CdO₄Zn₃ [No. 215]; PBEsol on HSE06 bands + spin-orbit coupling; electron mobility (directional average, 300 K): 330.7 cm² V⁻¹ s⁻¹
TaW2 [I4/mmm]; GGA-PBEsol; atomic volume: 16.2 Å3/atom
rock-salt boron phosphide; PET-MAD-S 1.6 (machine-learned potential); atomic volume: 9.7 Å3/atom; vs lab value: BP (F-43m): volume = 11.77 Å³/atom (diffraction)
GeHfNi [No. 216]; GGA-PBEsol; effective mass of electrons: 0.60 m_e
FeNb₂RuSb₂ [No. 115]; PET-OMAD-S (machine-learned potential); atomic volume: 18.1 Å3/atom
Janus SSeSn, +2% biaxial strain in the (0001) plane; PBEsol on HSE06 bands + spin-orbit coupling; electron mobility (directional average, 300 K): 97.58 cm² V⁻¹ s⁻¹; mean electron mobility in the plane of strain at room temperature: 92.48 cm² V⁻¹ s⁻¹; electron drift mobility at room temperature, perpendicular to the strain plane: 107.8 cm² V⁻¹ s⁻¹; isotropically averaged hole mobility (T = 300 K): 41.02 cm² V⁻¹ s⁻¹; average μh in the strain plane at room temperature: 18.65 cm² V⁻¹ s⁻¹; hole mobility perpendicular to the strained plane at room temperature: 85.77 cm² V⁻¹ s⁻¹
fcc iridium [No. 225], at 4 GPa; GGA-PBEsol; mean density of states in a window of roughly ±0.2 eV centred on EF: 0.903 states/eV per atom; mean Fermi velocity ⟨vF⟩: 7.954 10⁵ m/s; G_VRH: 252.4 GPa; Young's modulus (Voigt–Reuss–Hill average): 628.2 GPa; elastic modulus C11: 676.3 GPa; elastic modulus C12: 276.4 GPa; vs lab value: Ir (Fm-3m) at ambient pressure: shear modulus = 209.6 GPa (polycrystal, 293 K), Young's modulus = 528 GPa, C12 = 242 GPa (single crystal, 300 K); Ir (fcc, Fm-3m) at ambient pressure: C11 = 600 GPa (298 K, adiabatic)
hcp Y [P63/mmc]; GGA-PBE; in-plane ρ0 × λ (⊥ c): 15.18 10⁻¹⁶ Ω m²; c-axis resistivity–mean free path product: 6.386 10⁻¹⁶ Ω m²